crystal, symmetry, case, measured, theory, remark, result
TlMnRbF₆, "Imma, no. 74", -, -, PBE+U, -, volume 19.9 Å³/atom
rhombohedral LaAlO3, R-3c, at 9 GPa, -, BLYP, -, enthalpy relative to the Pm-3m structure -4.33 meV/atom
Cr₂MgO₄, "I4₁/amd, no. 141", -, -, HSE, -, net moment 0.00 μB/atom
Janus SnSSe, -, under an applied pressure of 1 GPa, "SnSSe (alloy, P-3m1): band gap 1.59 eV (nanostructure, diffuse reflectance)", HSE, -, computed band gap 1.23 eV
CdZnS2, P-4m2, -4.5% uniaxial strain along [100], -, r²SCAN, without LO-TO splitting, top optical phonon 321 cm-1
ordered Hf₀.₂₅Zr₀.₇₅O₂, "Amm2, no. 38", uniaxially strained by -1.5% along [001], -, PET-MAD-S 1.6 (machine-learned potential), -, volume 11.1 Å³/atom
TiN, -, -, -, GGA-PBE, -, density of states within about 0.2 eV of the Fermi level 0.427 states/eV per atom; mean Fermi velocity 6.981 10⁵ m/s
InAsNi2O6, R3, -, -, CHGNet 0.3.0 (machine-learned potential), -, bulk modulus 133 GPa
VSn4S9Se, P3m1, "+2.4% biaxial strain in the (0001) plane, other dimensions held", -, GGA-PBEsol, -, net moment 0.07 μB/atom
Co₄Fe₉Mn₃, "Pmmm, no. 47", -, -, GGA-PBE, -, energy of formation 0.03 eV/atom
W₂O₅, "Cmmm, no. 65", biaxially strained by -0.5% in the (001) plane, -, rev-vdW-DF2, -, "density of states within about 0.2 eV of the Fermi level 0.262 states/eV per atom; energy relative to the unstrained cell 1.254 meV/atom; mean in-plane stress, positive in tension -2.678 GPa"
ordered SrZr₀.₅Ti₀.₅O₃, "I4/m, no. 87", biaxially strained by -0.75% in the (001) plane, -, GGA-PBE, -, "energy relative to the unstrained cell 1.521 meV/atom; mean in-plane stress, positive in tension -2.196 GPa"
ZnFe₆O₈, "Fm-3m, no. 225", -, -, r²SCAN, -, largest spin moment on one atom 3.450 μB
Ti₃SrBa₂O₉, "Pmm2, no. 25", uniaxially strained by -3.6% along [001], -, GGA-PBE, -, volume 12.8 Å³/atom
zinc-blende Sn₀.₅Ge₀.₅, -, under an applied pressure of 4.5 GPa, -, PET-OMat-S (machine-learned potential), without LO-TO splitting, top optical phonon 244 cm-1
HfVS4, P-3m1, +2% biaxial strain in the (0001) plane, -, r2SCAN+rVV10, -, density of states within about 0.4 eV of the Fermi level 0.394 states/eV per atom; spin polarisation near the Fermi level 85.91 %; largest spin moment on one atom 1.340 μB
Ru, -, -, volume 13.57 Å³/atom (diffraction), GGA-PBEsol, -, volume 13.2 Å³/atom
ordered Ga₀.₅Al₀.₅BN₂, "P1, no. 1", "P1 configuration, 58% heteroatomic pairs", -, GGA-PBE, -, hole mass (harmonic mean over directions) 2.080 m_e
wurtzite AlAs, -, -, AlAs (F-43m): volume 22.67 Å³/atom (diffraction), r2SCAN+D3(BJ)-ATM+SOC, -, volume 22.6 Å³/atom
ZrO₂, "P4₂/nmc, no. 137", uniaxially strained by -1% along [110], "unstrained ZrO2 (P42/nmc): a = 3.596, c = 5.177 Å (diffraction); unstrained ZrO2 (tetragonal, P42/nmc): density 6.1 g/cm³", GGA-PBEsol, -, lattice constant a 3.574 Å; lattice constant c 5.185 Å; density 6.180 g/cm³; mean distance to the nearest neighbour 2.073 Å; shortest distance from O to its first shell of neighbours 2.073 Å; longest distance from O to its first shell of neighbours 2.073 Å
FeRbF₃, "Pm-3m, no. 221", -, -, GGA-PBEsol, not the ground state, computed band gap 0.00 eV
NaBr, "P6₃/mmc, no. 194", input structure: wurtzite (B4), NaBr (Fm-3m): formation enthalpy -1.871 eV/atom (compiled standard enthalpy), revPBE, -, energy of formation -1.69 eV/atom
PtSn₂S₄Se₂, "P3m1, no. 156", under an applied pressure of 1 GPa, -, GW (G0W0@PBE), -, computed band gap 0.63 eV
ordered CsCuBr₂.₅I₀.₅, "Fmm2, no. 42", -, -, PBE0, -, computed band gap 1.09 eV
ordered Sc₀.₂₅Ga₀.₅Al₀.₂₅N, "P-42m, no. 111", biaxially strained by +1% in the (001) plane, -, GGA-PBEsol, -, volume 11.9 Å³/atom
MgRhGe3, I4mm, -, -, LAK, -, density of states within about 0.2 eV of the Fermi level 0.323 states/eV per atom
antifluorite Mg2Sn, Fm-3m, at 1.5 GPa, "Mg2Sn (Fm-3m) at ambient pressure: a = 6.765 Å (300 K), density 3.53 g/cm³ (298 K)", r²SCAN, -, lattice constant a 6.683 Å; density 3.723 g/cm³; mean distance to the nearest neighbour 2.894 Å; shortest distance from Mg to its first shell of neighbours 2.894 Å; longest distance from Mg to its first shell of neighbours 2.894 Å; change in volume -2.963 %
ordered Zr₀.₅Hf₀.₅C, "P4/mmm, no. 123", -, -, r²SCAN, -, energy of formation -1.10 eV/atom
NbMoTiVSi4, Pmm2, -, -, PBEsol+SOC, -, density of states within about 0.2 eV of the Fermi level 0.548 states/eV per atom
Al₂PtCo, "P4/mmm, no. 123", "biaxially strained by +2% in the (001) plane, cell otherwise fixed", -, GGA-PBE, doubtful, energy relative to the unstrained cell 11.62 meV/atom
SrO, -, two-dimensional crystal, -, HSE06@PBE, -, electron affinity 1.13 eV
CaSnF4, P21, -, -, HSEsol, -, computed smallest direct gap 4.915 eV